{"formula": "Al1 Ga5 Sr1", "sg": "P4mm, No. 99", "xc": "r²SCAN-L", "remark": "doubtful: it includes the strain energy of another functional's geometry", "mixing enthalpy with respect to P4/mmm SrGa6 and P4/mmm SrAl6 [meV/atom]": -3.726}
{"formula": "Al3 Cr1", "sg": "P63/mmc, No. 194", "case": "(0001) surface plane, 6.8 Å film", "xc": "PBEsol", "near-Fermi-level density of states (DOS, window half-width ≈ 0.2 eV) [states/eV per atom]": 0.654, "spin polarization near EF [%]": 2.87, "maximum atom-resolved spin moment [μB]": 2.026, "MAE (positive for easy axis) [meV/atom]": 0.031, "magnetocrystalline anisotropy energy per unit film area (positive for an easy axis) [mJ/m²]": 0.231, "orbital magnetic moment μL of the most magnetic species [μB]": -0.005}
{"formula": "β-iron disilicide", "case": "Os(Fe) center (site 2 of 2), 1 in 8", "xc": "GLLB-SC", "calculated largest energy gap near the Fermi level [eV]": 0.989, "calculated gap between the highest occupied and lowest unoccupied levels [eV]": 0.989, "observed": "undoped FeSi2 (beta (orthorhombic), Cmce): band gap = 0.81 eV (single crystal, 70 K, optical transmission)"}
{"formula": "In1 O6 Sb1 Sr2", "sg": "C2/m, No. 12", "case": "N(O) center (3-fold site), 1 in 18", "xc": "r2SCAN", "lattice parameter along the a axis [Å]": 9.929, "lattice parameter b [Å]": 5.764, "c-axis lattice parameter [Å]": 5.787, "mean distance between the dopant and its 2 nearest neighbours [Å]": 2.101, "ΔV_atom/V_atom [%]": 0.977}
{"formula": "Al1 Ca1 Ga3", "sg": "I4mm, No. 107", "case": "Ge(Al) center, 1 in 9", "xc": "HSE06", "substitution energy E_sub [eV]": 0.17}
{"formula": "Ge4 Mo3 Si4 Ta1", "sg": "Pm, No. 6", "xc": "PET-OMAD-S (machine-learned potential)", "arithmetic mean of the Voigt and Reuss shear moduli [GPa]": 118.0, "Hill-averaged Young's modulus [GPa]": 289.0, "νH": 0.225}
{"formula": "palladium ditelluride", "sg": "P-3m1, No. 164", "case": "Cd(Pd) center, 11.1% Cd", "xc": "r2SCAN", "near-Fermi-level density of states (DOS, window half-width ≈ 0.4 eV) [states/eV per atom]": 0.498}
{"formula": "Ag1 La2 Sn2", "case": "slab cut parallel to the (100) plane, about 8 Å thick (on the ordered crystal's own axes)", "xc": "v2-sregTM", "work function [eV]": 2.96}
{"formula": "Pd2B", "sg": "Pnnm", "case": "Ni substituting for Pd, 6.25% Ni", "xc": "BEEF-vdW", "near-Fermi-level density of states (DOS, window half-width ≈ 0.4 eV) [states/eV per atom]": 0.277}
{"formula": "TiTaO4", "sg": "P2/c", "xc": "r2SCAN", "near-Fermi-level density of states (DOS, window half-width ≈ 0.4 eV) [states/eV per atom]": 0.278, "spin polarization near EF [%]": 94.00, "maximum atom-resolved spin moment [μB]": 0.710}
{"formula": "Ca2Ru2O7", "sg": "Imma", "case": "Fe substituting for Ru (site 1 of 2), 1 in 8", "xc": "PBEsol", "near-Fermi-level density of states (DOS, window half-width ≈ 0.4 eV) [states/eV per atom]": 0.497, "spin polarization near EF [%]": -2.45, "net spin magnetic moment per cell [μB]": 3.814, "maximum atom-resolved spin moment [μB]": 2.153}
{"formula": "TiSn3S6Se2", "sg": "P3m1", "case": "neutral S vacancy (site 4 of 6), 36-atom cell, from the pure elements", "xc": "r²SCAN+D3(BJ)", "defect formation enthalpy ΔHf [eV]": 1.61}
{"formula": "wurtz-kesterite Li2ZnGeSe4", "case": "Ni(Li) center (site 1 of 2), 1 in 8", "xc": "r2SCAN", "net spin magnetic moment per cell [μB]": 1, "maximum atom-resolved spin moment [μB]": 0.950}
{"formula": "rutile-type ZrO2", "sg": "P42/mnm", "case": "neutral O vacancy, 24-atom cell, O-rich", "xc": "LDA", "remark": "doubtful: it includes the strain energy of another functional's geometry", "defect formation enthalpy ΔHf [eV]": 7.52}
{"formula": "Ag4 Hg3 Se9 Sn2", "sg": "P1, No. 1", "case": "Cu(Hg) center (site 1 of 3), 1 in 6", "xc": "PBEsol", "lattice parameter along the a axis [Å]": 7.334, "lattice parameter b [Å]": 7.346, "c-axis lattice parameter [Å]": 10.38, "mean distance between the dopant and its 4 nearest neighbours [Å]": 2.370, "ΔV_atom/V_atom [%]": -2.245}
{"formula": "Al1 Ni4", "sg": "C2/m, No. 12", "xc": "PBEsol", "near-Fermi-level density of states (DOS, window half-width ≈ 0.4 eV) [states/eV per atom]": 1.308}
{"formula": "Ge3 Nb4 Si5 Ti4", "sg": "Pm, No. 6", "case": "Sb(Si) center (site 3 of 5), 1 in 10", "xc": "HSE06", "near-Fermi-level density of states (DOS, window half-width ≈ 0.4 eV) [states/eV per atom]": 0.384}
{"formula": "Pt3Cu", "case": "(110) film, about 10 Å thick ({100} on the underlying cubic axes), with Ti for the outermost Pt", "xc": "r2SCAN", "net magnetization [μB/atom]": 0.43}
{"formula": "As4 Ga5 In1 P2", "sg": "Cm, No. 8", "case": "Ga(As)^{0} center (site 2 of 4), 36-atom cell", "xc": "mTASK", "remark": "doubtful", "net spin magnetic moment per cell [μB]": 0.000}
{"formula": "Br1 F3 Pd1 Rb2", "sg": "Amm2, No. 38", "case": "(110) surface plane, 9.0 Å film", "xc": "PBEsol", "remark": "doubtful: the cells may differ in a second way, such as a distortion that only some of them made, so their differences needn't come from the stated change", "surface energy σ [J m⁻²]": 0.23}
{"formula": "SrCrO4", "sg": "I41/a", "xc": "r2SCAN", "calculated lowest direct bandgap [eV]": 2.794}
{"formula": "Ag1 F4 Pd1", "case": "slab cut parallel to the (100) plane, about 11 Å thick ({110} on the underlying tetragonal axes), with Cl for the outermost F", "xc": "PBEsol+DMFT", "largest local d moment surviving at long times in the paramagnet [μB]": 1.580, "highest instantaneous on-site magnetic moment of the d electrons [μB]": 1.716}
{"formula": "Au5 Cu6 Ni1", "sg": "Cmmm, No. 65", "case": "(010) surface plane, 11.7 Å film", "xc": "HISS", "remark": "doubtful", "near-Fermi-level density of states (DOS, window half-width ≈ 0.2 eV) [states/eV per atom]": 0.165}
{"formula": "Cu1 F6 Ni1 Tl2", "sg": "P4/mmm, No. 123", "case": "V(F)^{0} center (next to 1 Cu and 1 Ni), 30-atom cell, from the pure elements", "xc": "r2SCAN", "remark": "not the ground state", "defect formation enthalpy ΔHf [eV]": 3.21}